First-principles data

N12 gives the monoclinic SrTeO4(001) surface (space group C2/c, #15) (thickness t = 6.2 Å) an EA of 4.60 eV.
HSE12 gives the tetragonal ordered Ga0.5Al0.5Bi(110) surface (space group I-42d, #122) (thickness t = 4.5 Å) an EA of 3.42 eV.
PBEsol predicts that the monoclinic Cd3Zn3S4Se2(100) surface (space group C2, #5) (thickness t = 12.1 Å) has an EA of 4.20 eV.
r2SCAN gives the trigonal RbScGeCl6(11-20) surface (space group P312, #149) (thickness t = 10.0 Å) an EA of 3.50 eV.
r2SCAN+D3(BJ)-ATM gives a freestanding sheet of monoclinic ordered W0.6Mo0.4SSe (space group Cm, #8) (N = 2 layers) (remark: doubtful) an EA of 3.90 eV.
r2SCAN gives the (10-11) surface of CaHfO3 (space group R-3) (9.1 Å film) an EA of 1.20 eV.
rMS-RPBEl predicts that the monoclinic zinc chromium oxide Zn2Cr3O8(100) surface (space group C2/m, #12) (thickness t = 9.5 Å) has an EA of 5.10 eV.
HISS predicts that the (001) surface of BaHfSe3 (space group Cmcm) (5.2 Å film) has an EA of 3.15 eV.
r2SCAN+D3(BJ)-ATM predicts that the rhombohedral ZnAlPS(11-20) surface (space group R3m, #160) (thickness t = 5.7 Å) has an EA of 4.36 eV.
HSE06 gives the orthorhombic magnesium cadmium sulfide MgCd2S3(010) surface (space group Cmc21, #36) (thickness t = 10.6 Å) an EA of 3.74 eV.
vdW-DF-C09 gives the orthorhombic lead zirconium fluoride PbZrF6(110) surface (space group Cmme, #67) (thickness t = 9.3 Å) an EA of 3.29 eV.
r2SCAN gives the monoclinic intermetallic Sr3Al2Sn4(010) surface (space group C2/m, #12) (thickness t = 4.5 Å) an EA of 3.50 eV.
HISS+SOC gives the monoclinic strontium lanthanum silver selenide SrLaAgSe3(100) surface (space group P21/m, #11) (thickness t = 22.9 Å) an EA of 3.76 eV.
EV93 predicts that a freestanding sheet of monoclinic ordered PdSe0.5S1.5 (space group Pc, #7) (1L nanosheet) has an EA of 4.02 eV.
PBEsol gives the tetragonal ordered Cd0.2Hg0.4Zn0.4Te(100) surface (space group I-4m2, #119) (thickness t = 6.7 Å) an EA of 3.98 eV.
rVV10 gives a freestanding sheet of monoclinic ordered SnS1.2Se0.8 (space group C2/m, #12) (1L nanosheet) an EA of 5.49 eV.
PBEsol predicts that the rhombohedral potassium lanthanum bromide K3LaBr6(11-20) surface (space group R-3, #148) (thickness t = 12.4 Å) has an EA of 3.03 eV.
HSE06 gives the B2 KF(110) surface (thickness t = 11.2 Å) an EA of 0.59 eV.
HSE06 gives the tetragonal silver cadmium gallium sulfide AgCd2GaS4(100) surface (space group I-42m, #121) (thickness t = 8.6 Å) an EA of 4.57 eV.
r2SCAN+D4 gives the (100) surface of Mg2CuInS4 (space group I-42m) (14.0 Å film) an EA of 3.69 eV.
optB86b-vdW predicts that a freestanding sheet of monoclinic Sb2Te5 (space group C2/m, #12) (1L nanosheet) has an EA of 4.46 eV.
PBEsol+U gives the monoclinic iron bismuth tin oxide FeBi2SnO6(010) surface (space group P21/c, #14) (thickness t = 12.0 Å) an EA of 3.47 eV.
r2SCAN+D3(BJ) predicts that a freestanding sheet of rhombohedral zirconium selenide ZrSe2 (space group R-3m, #166) (1L nanosheet) has an EA of 5.12 eV. Experiment gives ZrSe2 (P-3m1) an electron affinity of 5.02 eV ((001) face, photoemission threshold minus known band gap).
r2SCAN+D3(BJ)-ATM predicts that the monoclinic vanadium niobium oxide VNbO4(110) surface (space group C2/m, #12) (thickness t = 3.7 Å) has an EA of 4.42 eV.
r2SCAN gives the monoclinic ordered In0.5Ga0.5P0.75As0.25(010) surface (space group Cm, #8) (thickness t = 4.0 Å) an EA of 3.66 eV.
HISS predicts that the monoclinic Pb3SSeTe(100) surface (space group C2/m, #12) (thickness t = 13.0 Å) has an EA of 3.59 eV.
HSE06 gives the monoclinic lead mercury sulfide Pb2HgS3(100) surface (space group C2/m, #12) (thickness t = 12.0 Å) an EA of 3.15 eV.
r2SCAN-L gives the monoclinic BaH4O2Br2(001) surface (space group C2/c, #15) (thickness t = 11.4 Å) an EA of 1.66 eV.
HSE06 gives the trigonal GaBAs2(11-20) surface (space group P3m1, #156) (thickness t = 3.7 Å) an EA of 3.95 eV.
vdW-DF3-opt2 predicts that the rhombohedral Ga4BAs3Sb2(11-20) surface (space group R3m, #160) (thickness t = 4.0 Å) has an EA of 3.98 eV.
r2SCAN predicts that the tetragonal ZrGeO4(110) surface (space group I41/amd, #141) (thickness t = 4.7 Å) has an EA of 4.13 eV.
HISS gives neutral Cu on the Sn site (CuSn) in a sheet of copper tin bromide Cu2SnBr6 (cell size N_atoms = 36) (remark: doubtful) an EA of 6.67 eV.